First-principles data

Crystal; Space group; System; Theory; Result; lab value
HfSiW; P3m1; -; vdW-DF2; "second-order elastic constant C13 120.3 GPa; second-order elastic constant C33 225.1 GPa; second-order elastic constant C44 78.04 GPa; ν_VRH 0.369; polycrystalline longitudinal sound velocity 4.092 km/s; polycrystalline shear wave velocity 1.867 km/s"; -
rhombohedral LaAlO3; R-3c; +2% biaxial strain in the (0001) plane; DFT (PBEsol); average volume per atom 11.1 Å³/atom; unstrained LaAlO3 (R-3c): volume 10.85 Å³/atom (diffraction)